First-principles data

AlScO3 perovskite in Pnma
functional: r²SCAN, quasi-harmonic to first order
mean linear thermal expansion at 300 K by r2SCAN: 7.2 10⁻⁶/K
mean linear thermal expansion from 300 to 1000 K by r2SCAN: 9.1 10⁻⁶/K
mean Grüneisen parameter at 300 K by r2SCAN: 1.53
thermal pressure coefficient at 300 K by r2SCAN: 4.74 MPa/K
measured: linear thermal expansion coefficient 9 10⁻⁶/K (283 to 1373 K, high-temperature X-ray powder diffraction)

scheelite-type MoSrO4
functional: r²SCAN, quasi-harmonic to first order
mean linear thermal expansion at 300 K by r2SCAN: 12.2 10⁻⁶/K
mean Grüneisen parameter at 300 K by r2SCAN: 1.20
thermal pressure coefficient at 300 K by r2SCAN: 2.59 MPa/K
thermal expansion along a at 300 K by r2SCAN: 8.7 10⁻⁶/K
thermal expansion along b at 300 K by r2SCAN: 8.7 10⁻⁶/K
thermal expansion along c at 300 K by r2SCAN: 19.1 10⁻⁶/K
measured: linear thermal expansion coefficient 11.5 10⁻⁶/K (powder, 298 to 1273 K, high-temperature X-ray diffraction), Grüneisen parameter 1.034 (Hill average from single-crystal elastic constants, ultrasonic pulse), linear thermal expansion coefficient 6.9 10⁻⁶/K (scheelite, in the basal plane, 303 K, X-ray powder diffraction), linear thermal expansion coefficient 17.03 10⁻⁶/K (scheelite, along c, 303 K, X-ray powder diffraction)

Rh2ZrHf in Cmcm
functional: r²SCAN, quasi-harmonic to first order
mean linear thermal expansion at 300 K by r2SCAN: 7.4 10⁻⁶/K
mean linear thermal expansion from 300 to 1000 K by r2SCAN: 7.6 10⁻⁶/K
mean Grüneisen parameter at 300 K by r2SCAN: 1.76
thermal pressure coefficient at 300 K by r2SCAN: 3.97 MPa/K

columbite-type Nb2MgO6
functional: r²SCAN, quasi-harmonic to first order
mean linear thermal expansion at 300 K by r2SCAN: 6.3 10⁻⁶/K
mean linear thermal expansion from 300 to 1000 K by r2SCAN: 7.7 10⁻⁶/K
mean Grüneisen parameter at 300 K by r2SCAN: 1.02
thermal pressure coefficient at 300 K by r2SCAN: 2.73 MPa/K

InSnO2 in R-3m
functional: r²SCAN+rVV10, quasi-harmonic to first order
mean linear thermal expansion at 300 K by r2SCAN: 9.1 10⁻⁶/K
mean linear thermal expansion from 300 to 1000 K by r2SCAN: 10.2 10⁻⁶/K
mean Grüneisen parameter at 300 K by r2SCAN: 1.46
thermal pressure coefficient at 300 K by r2SCAN: 3.29 MPa/K

GaFeTeO6 in P-31c
functional: r²SCAN, quasi-harmonic to first order
mean linear thermal expansion at 300 K by r2SCAN: 7.5 10⁻⁶/K
mean linear thermal expansion from 300 to 1000 K by r2SCAN: 9.0 10⁻⁶/K
mean Grüneisen parameter at 300 K by r2SCAN: 1.39
thermal pressure coefficient at 300 K by r2SCAN: 3.98 MPa/K

perovskite InBiO3 in Pna2_1
functional: r²SCAN, quasi-harmonic to first order
mean linear thermal expansion at 300 K by r2SCAN: 9.8 10⁻⁶/K
mean linear thermal expansion from 300 to 1000 K by r2SCAN: 10.4 10⁻⁶/K
mean Grüneisen parameter at 300 K by r2SCAN: 1.16
thermal pressure coefficient at 300 K by r2SCAN: 2.84 MPa/K

TaZrC2 in R-3m
functional: r²SCAN, quasi-harmonic to first order
mean linear thermal expansion at 300 K by r2SCAN: 5.8 10⁻⁶/K
mean linear thermal expansion from 300 to 1000 K by r2SCAN: 6.9 10⁻⁶/K
mean Grüneisen parameter at 300 K by r2SCAN: 1.87
thermal pressure coefficient at 300 K by r2SCAN: 4.87 MPa/K